CH6F6N3Sb (R-3m) was studied in rVV10 (remark: without LO-TO splitting), where its highest-frequency Γ mode without LO–TO splitting equals 3556 1/cm.

Within MACE-MPA-0 (machine-learned potential), Zr₂PdLi₃Al₂ (No. 156) (remark: without LO-TO splitting) is found to have a highest-frequency Γ mode without LO–TO splitting of 472 1/cm.

Ge₃SeTe₂ (No. 156) was studied in PBEsol (remark: without LO-TO splitting), where its highest-frequency Γ mode without LO–TO splitting equals 182 1/cm.

CaPbMo2O8 (I-4) was studied in PBEsol (remark: without LO-TO splitting), where its highest-frequency Γ mode without LO–TO splitting equals 868 1/cm.

AlGa₄NSb₄ (No. 160) was studied in PET-OMAD-S (machine-learned potential) (remark: without LO-TO splitting), where its highest-frequency Γ mode without LO–TO splitting equals 572 1/cm.

ordered W₁.₅Mo₀.₅CuAl₅ (No. 123) was studied in PET-OMat-S (machine-learned potential) (remark: without LO-TO splitting), where its highest-frequency Γ mode without LO–TO splitting equals 437 1/cm.

Within PBEsol, Mg2Pt2ZnIn (P-4m2) (remark: without LO-TO splitting) is found to have a highest-frequency Γ mode without LO–TO splitting of 277 1/cm.

In the lab, unstrained La2O3 (P-3m1) shows a highest zone-centre phonon of 408 cm⁻¹ (single crystal, Raman spectroscopy). hexagonal lanthanum oxide (+2% [112̄0] uniaxial strain) was studied in PBEsol (remark: without LO-TO splitting), where its highest-frequency Γ mode without LO–TO splitting equals 439 1/cm.

ordered Cs₂AuAs₀.₅Sb₀.₅ (No. 38) was studied in PET-OMat-S (machine-learned potential) (remark: without LO-TO splitting), where its highest-frequency Γ mode without LO–TO splitting equals 191 1/cm.

WTaPd₄ (No. 123) was studied in EAM (force field) (remark: doubtful: it relaxed to a cell whose proportions differ from the given one's by over 8%; without LO-TO splitting), where its highest-frequency Γ mode without LO–TO splitting equals 184 1/cm.

Ti₄InN₂S (No. 187) was studied in HSEsol (remark: without LO-TO splitting), where its highest-frequency Γ mode without LO–TO splitting equals 608 1/cm.

K₂Ge₂H₄ICl (No. 6) was studied in SevenNet-l3i5+D3(BJ) (machine-learned potential) (remark: doubtful: it relaxed to a cell whose proportions differ from the given one's by over 8%; without LO-TO splitting), where its highest-frequency Γ mode without LO–TO splitting equals 1734 1/cm.

RbGaBr₆ (No. 1) was studied in PBEsol (remark: without LO-TO splitting), where its highest-frequency Γ mode without LO–TO splitting equals 275 1/cm.

Within PET-MAD-S 1.6 (machine-learned potential), Fr₂HfF₆ (No. 164) (remark: without LO-TO splitting) is found to have a highest-frequency Γ mode without LO–TO splitting of 555 1/cm.

Within AM05, ordered Mg₀.₂₅Cd₀.₅Zn₀.₂₅Te (No. 111) (remark: without LO-TO splitting) is found to have a highest-frequency Γ mode without LO–TO splitting of 260 1/cm.

RhAl3 (P63/mmc) was studied in PBEsol (remark: without LO-TO splitting), where its highest-frequency Γ mode without LO–TO splitting equals 389 1/cm.

Within vdW-DF2, carbon tetrafluoride (No. 15) (under 2 GPa) (remark: without LO-TO splitting) is found to have a highest-frequency Γ mode without LO–TO splitting of 1181 1/cm.

Ba3CaRu2S9 (P-3m1) was studied in MACE-MPA-0 (machine-learned potential) (remark: without LO-TO splitting), where its highest-frequency Γ mode without LO–TO splitting equals 361 1/cm.

Within GFN1-xTB (tight binding), Ru₇Pt (No. 187) (remark: without LO-TO splitting) is found to have a highest-frequency Γ mode without LO–TO splitting of 229 1/cm.

AgInSn (No. 12) was studied in PBEsol (remark: without LO-TO splitting), where its highest-frequency Γ mode without LO–TO splitting equals 145 1/cm.

Within PET-OMat-S (machine-learned potential), CaNiSi₂ (No. 194) (remark: without LO-TO splitting) is found to have a highest-frequency Γ mode without LO–TO splitting of 325 1/cm.

Within HSE06, Pt₂Tl₃ (No. 164) (remark: without LO-TO splitting) is found to have a highest-frequency Γ mode without LO–TO splitting of 147 1/cm.

Within Stillinger-Weber (force field), ordered Cd₀.₁₂₅Hg₀.₁₂₅Zn₀.₇₅Te (No. 8) (remark: without LO-TO splitting) is found to have a highest-frequency Γ mode without LO–TO splitting of 274 1/cm.

Within PBEsol, ordered In₀.₅Al₀.₅P₀.₅As₀.₅ (No. 25) (+1.5% [001] uniaxial strain) (remark: without LO-TO splitting) is found to have a highest-frequency Γ mode without LO–TO splitting of 396 1/cm.

RhCoHgAl (F-43m) was studied in PBEsol (remark: without LO-TO splitting), where its highest-frequency Γ mode without LO–TO splitting equals 245 1/cm.

Within HSE06, SrMg2Ag2 (I4/mmm) (remark: without LO-TO splitting) is found to have a highest-frequency Γ mode without LO–TO splitting of 233 1/cm.

V2NbCo3 (P4/mmm) was studied in HSEsol (remark: doubtful: it relaxed to a cell whose proportions differ from the given one's by over 8%; without LO-TO splitting), where its highest-frequency Γ mode without LO–TO splitting equals 312 1/cm.

Sb₂SSe₂ (No. 9) was studied in PBEsol (remark: without LO-TO splitting), where its highest-frequency Γ mode without LO–TO splitting equals 280 1/cm.

Within PBEsol, CaPd3Si2 (P6/mmm) (remark: without LO-TO splitting) is found to have a highest-frequency Γ mode without LO–TO splitting of 368 1/cm.

Cd₃Hg₃S₂Te₄ (No. 6) was studied in Stillinger-Weber (force field) (remark: without LO-TO splitting), where its highest-frequency Γ mode without LO–TO splitting equals 332 1/cm.

KYZnCl6 (P312) was studied in PBEsol (remark: without LO-TO splitting), where its highest-frequency Γ mode without LO–TO splitting equals 269 1/cm.

CoVAl (I4mm) was studied in MACE-MPA-0 (machine-learned potential) (remark: without LO-TO splitting), where its highest-frequency Γ mode without LO–TO splitting equals 325 1/cm.